Computed values

formula, symmetry, system, functional, remark, result, lab value
tetragonal BaYCa2Pt, "P4/mmm, tetragonal", -, PET-OMat-S (machine-learned potential), -, Voigt–Reuss–Hill shear modulus 15.17 GPa; isotropic Young's modulus in the Voigt–Reuss–Hill (VRH) scheme 39.12 GPa; single-crystal elastic constant C11 51.57 GPa; single-crystal elastic constant C12 15.28 GPa; single-crystal elastic constant C13 17.79 GPa; single-crystal elastic constant C33 79.79 GPa, -
LiRh2Ga, Fm-3m, -, DFT (r2SCAN), -, lowest zone-center optical phonon frequency (negative if imaginary) 164.6 cm⁻¹, -
rhombohedral Mg2CdZnS4, "R3m, rhombohedral", -, DFT (r2SCAN), -, electron band mass 0.30 m_e, -
rhombohedral Cd4HgSSe4, "R3m, rhombohedral", -, MN15, -, computed lowest direct bandgap 2.029 eV, -
LaCu2P2, I4/mmm, -, DFT (r2SCAN), -, ρ × λ parallel to the c axis 12.35 10⁻¹⁶ Ω m², -
tetragonal Ti2Ru3IrAl2, "P4/mmm, tetragonal", -, DFT (PBEsol), -, density of states within about 0.2 eV of the Fermi energy 0.303 states/eV per atom; Voigt–Reuss–Hill shear modulus 120.0 GPa; isotropic Young's modulus in the Voigt–Reuss–Hill (VRH) scheme 307.6 GPa; single-crystal elastic constant C11 429.0 GPa; single-crystal elastic constant C12 135.2 GPa; single-crystal elastic constant C13 137.2 GPa, -
tetragonal VNi2Si2, "I4/mmm, tetragonal", -, TPSS, -, magnetization M 0.2 μB/atom, -
monoclinic TeO2, "C2/c, monoclinic", -, HSE06+D3(BJ), -, lowest zone-center optical phonon frequency (negative if imaginary) 121.6 cm⁻¹, -
orthorhombic Bi2S3, -, -, HSE06+D3, -, lattice parameter a 11.42 Å; lattice parameter b 3.964 Å; cell parameter along the c axis 11.08 Å; D_calc 6.804 g/cm^3; ⟨d_NN⟩ 2.628 Å; shortest S–X distance (X in the first shell) 2.583 Å, "a = 11.316, b = 3.971, c = 11.178 Å (diffraction, on the paper's own axes), density 6.78 g/cm³ (bismuthinite, natural mineral)"
YHf2Al6, P6/mmm, -, DFT (PBEsol), -, V/N 18 Å³/atom, -
cubic Sc6Al2NO, "Fm-3m, cubic", -, DFT (PBEsol), -, E_f -1.4 eV atom⁻¹, -
tetragonal Co2Ni2GeSi, "P4mm, tetragonal", -, PBEsol+SOC, -, density of states within about 0.2 eV of the Fermi energy 1.160 states/eV per atom; maximum site-projected spin moment 0.386 μB; maximum on-site orbital magnetic moment (absolute value) 0.047 μB, -
cubic TiCo4Pt, "F-43m, cubic", -, DFT (PBEsol), -, V/N 12 Å³/atom, -
cubic Mn2CoAl, "F-43m, cubic", +3% [110]/[001] shear strain, TASK, "doubtful: the run may have ended in a false, metastable or unconverged electronic or spin state", maximum site-projected spin moment 3.782 μB, -
RbHgInF6, P312, on the lattice of RbHgScF6, DFT (r2SCAN), -, total (electronic + ionic) dielectric constant 7, -
monoclinic YBiO4, "P2/c, monoclinic", -, PET-OMat-S+D3(BJ) (machine-learned potential), -, lowest zone-center optical phonon frequency (negative if imaginary) 84.68 cm⁻¹; directionally averaged lattice thermal conductivity κ_L at 300 K 4.057 W/m·K; orientation-averaged phonon thermal conductivity at 300 K for isotopically pure material 4.058 W/m·K, -
tetragonal Na2MgSnSe4, "I-4, tetragonal", external pressure of 0.5 GPa, DFT (r2SCAN), -, computed bandgap 2.3 eV, -
orthorhombic SnO2, "Pnma, orthorhombic", -, hybrid DFT (HSE06), -, V/N 12 Å³/atom, SnO2 (P42/mnm): volume 11.92 Å³/atom (diffraction)
orthorhombic As2O3, "Fdd2, orthorhombic", -, DFT (PBEsol), -, V/N 18 Å³/atom, As2O3 (P21/c): volume 15.30 Å³/atom (diffraction)
tetragonal SrZnW2O8, "I-4, tetragonal", -, DFT (PBEsol), without LO-TO splitting, maximum zone-center phonon frequency (no LO-TO splitting) 910 cm⁻¹, -
tetragonal LiYSe2, "P4/mmm, tetragonal", -, B3LYP, -, computed bandgap 1.5 eV, -
trigonal K6O2Te, "P-31m, trigonal", -, SevenNet-l3i5 (machine-learned potential), without LO-TO splitting, maximum zone-center phonon frequency (no LO-TO splitting) 296 cm⁻¹, -
orthorhombic B2NP, "Pmn21, orthorhombic", -, r2SCAN-L, -, computed lowest direct bandgap 1.001 eV, -
Ba2AgN, R3m, -, WC, -, hole conductivity effective mass (directional harmonic mean) 0.660 m_e, -